Formula; Space group; Case; Functional; Remark; Result; lab value
Al₄Mo; No. 71; -; RPBE; -; "density of states N(E) averaged over approximately EF ± 0.2 eV 0.455 states/eV per atom; spin polarization P close to the Fermi level -2.72 %; maximum spin magnetic moment on a single atom 0.392 μ_B"; -
CdLi₃; No. 225; keeping the Li₃Pt lattice; PBEsol; -; "density of states N(E) averaged over approximately EF ± 0.2 eV 0.380 states/eV per atom; avg. Fermi velocity vF 8.495 10⁵ m/s"; -
Fe₂SbTe; No. 187; [0001] axis strained uniaxially by +0.8%; PBEsol; -; average volume per atom 17 Å³/atom; -
ordered GaP₀.₂As₀.₈; No. 160; -; GFN1-xTB (tight binding); -; "elastic tensor component C44 27.92 GPa; Voigt-Reuss-Hill Poisson ratio ν_VRH 0.274; Vickers hardness predicted by an empirical model 4.727 GPa; longitudinal acoustic velocity (polycrystalline average) 4.595 km/s; isotropic aggregate VS 2.564 km/s; θD^el 295.9 K"; -
LaLi₃Mn₂; No. 191; -; MACE-MPA-0 (machine-learned potential); not the ground state; "G_Hill 16.57 GPa; Hill-averaged Young's modulus 42.91 GPa; elastic tensor component C11 46.72 GPa; elastic tensor component C12 29.98 GPa; elastic tensor component C13 18.34 GPa; elastic tensor component C33 93.43 GPa"; -
gallium(II) sulfide; No. 187; -; PBE+D3(BJ); -; static k value 9; GaS (P63/mmc): static permittivity = 8.63 (average over crystal directions)
stishovite (silica); -; -3.6% [110] uniaxial strain, lateral dimensions fixed; PBEsol; -; "⟨dNN⟩ 1.752 angstrom; shortest Si–neighbor distance in the first coordination shell 1.741 angstrom; longest Si bond length in the first coordination shell 1.806 angstrom"; -
Co₃FeS₈; No. 148; (0001) in-plane biaxial strain of -2%; HSEsol; -; maximum spin magnetic moment on a single atom 1.015 μ_B; -
HfO₆SiZr; No. 3; at a pressure of 2 GPa; PBEsol; doubtful; hole effective mass mh* harmonically averaged over directions 2.463 mₑ; -
Cd₃SeTe₂; No. 156; -; SCAN; doubtful: it includes the strain energy of another functional's geometry; heat of formation -0.5 eV per atom; -
KO₂SV; No. 99; -; PBEsol; -; average volume per atom 17 Å³/atom; -
AsGa₆P₅; No. 156; (0001) in-plane biaxial strain of +2%; PBE+D3; -; average volume per atom 22 Å³/atom; -
wurtzite indium phosphide; No. 186; -; PBE; -; θD^el 291.0 K; InP (zincblende, F-43m): Debye temperature = 424 K (200 K, calorimetric)
CoPd5Br2; -; sheet, on the lattice of CoPd5I2; PBEsol; -; "⟨dNN⟩ 2.638 angstrom; vertical height h between the lowest and highest atoms 7.009 angstrom; mean Br-site bond distance (CN = 4) 2.632 angstrom"; -
CoTi; No. 221; (001) in-plane biaxial strain of -0.75%; PBEsol; -; net magnetic moment μ 0.3 μ_B/atom; -
Au₃Mg₂; No. 164; -; PBEsol; -; density of states N(E) averaged over approximately EF ± 0.2 eV 0.344 states/eV per atom; -
zinc-blende GaAs; F-43m; -; PBE; -; "Vickers hardness predicted by an empirical model 5.976 GPa; longitudinal acoustic velocity (polycrystalline average) 4.789 km/s; isotropic aggregate VS 2.812 km/s; θD^el 321.8 K"; Knoop hardness = 7.5 GPa (sphalerite, single crystal, 25 g load, varies with orientation), longitudinal speed of sound = 5.24 km/s, transverse speed of sound = 3.35 km/s (single crystal, 300 K, piezoelectrically active shear mode), Debye temperature = 345 K (cubic, 300 K)
rutile titanium dioxide; -; -; r²SCAN; doubtful: it includes the strain energy of another functional's geometry; heat of formation -3.3 eV per atom; formation enthalpy = -944.75 kJ/mol (rutile, 298.15 K, oxygen combustion calorimetry)
MoP₄TaW₂; No. 25; -; PBE; -; longest W bond length in the first coordination shell 2.502 angstrom; -
CaIn₂Li; No. 216; -; RPBE; -; average volume per atom 26 Å³/atom; -
Al₂As₃Ga; No. 156; (0001) in-plane biaxial strain of +1.2%; PBEsol; -; "ΔE vs. the undeformed cell 3.131 meV atom⁻¹; mean in-plane stress σ∥ (positive = tensile) 1.831 GPa"; -
O₅SbTa; No. 10; -; MACE-MPA-0 (machine-learned potential); without LO-TO splitting; highest Γ-point phonon frequency 841 cm-1; -
ordered In₀.₇₅Ga₀.₂₅P; No. 156; -; PBEsol; -; "lattice parameter a 4.069 angstrom; length of lattice vector c 13.42 angstrom; ρ_calc 4.645 g/cm³; ⟨dNN⟩ 2.471 angstrom"; -
β-tin silicon; -; -; GFN1-xTB (tight binding); -; bulk modulus B0 120 GPa; Si (diamond, Fd-3m): bulk modulus = 98 GPa